Calculations on InGaSe2 (R3m) with r2SCAN+D3(BJ)-ATM yield an effective mass of electrons of 0.13 m₀. With PET-OMat-S (machine-learned potential), we obtain for Fe3Co3Cd2C2 (P4mm) a formation energy of 0.11 eV per atom. Calculations on InGaN2 (P-4m2) (-0.5% (001) biaxial strain) with GFN1-xTB (tight binding) yield a V/N of 14.8 Å^3/atom. With MACE-MPA-0 (machine-learned potential), we obtain for MnCoPt (P3m1) (remark: doubtful) an incompressibility of 166 GPa. Calculations on Pt4SiGe3 (Pm) with PBE yield a D(E) averaged from about 0.2 eV below to about 0.2 eV above EF of 0.258 states/eV per atom. With PET-OMAD-S (machine-learned potential), we obtain for Cu2InGaO4 (C2/m) (-2% uniaxial strain along [001]) a ΔE vs. the undeformed cell of 2.429 meV/atom and a uniaxial stress (+ tensile, − compressive) of -3.230 GPa. With GLLB-SC, we obtain for GaAlSb2 (P-4m2) (at 4 GPa) a computed lowest direct bandgap of 1.093 eV. Calculations on SrSbSe2F (P4/nmm) (+2.4% (001) biaxial strain) with revPBE+D3(BJ) yield a V/N of 24.2 Å^3/atom. Calculations on HfWTi2O8 (Cmmm) (uniaxially strained by -1% along [100]) with PBEsol yield a magnetic moment per atom of 0.11 Bohr magnetons per atom. Calculations on HfSiO4 (P4/mmm) with HSE06 yield a computed E_gap of 1.41 eV. In experiments on HfSiO4 (amorphous), the band gap is 6.0 eV. With r2SCAN, we obtain for aluminum hydride (R-3c) a V/N of 8.3 Å^3/atom. When AlH3 (Pnnm) is measured, the volume is 9.52 Å³/atom (293 K, diffraction). Calculations on CuAlNBr (I2_12_12_1) with PBE yield a computed lowest direct bandgap of 1.017 eV. With GW (G0W0@PBE), we obtain for alpha-rhombohedral boron ([1-100]–[0001] shear strain: +2.4%) a computed E_gap of 1.91 eV. As measured, unstrained B (β (rhombohedral), R-3m) has a band gap of 1.6 eV. Calculations on CaMnO2 (C2/m) with PBE yield a mean bond length between the Ca site and its 6 nearest neighbours of 2.363 angstrom. With r2SCAN+D4, we obtain for CuHFCl (R3m) (+2% (0001) biaxial strain, out-of-plane dimension fixed) a computed lowest direct bandgap of 1.387 eV. With GFN1-xTB (tight binding), we obtain for B1 silver bromide (relaxed from the rocksalt structure) a computed E_gap of 1.80 eV. Experimentally, AgBr (Fm-3m) has a band gap of 2.68 eV.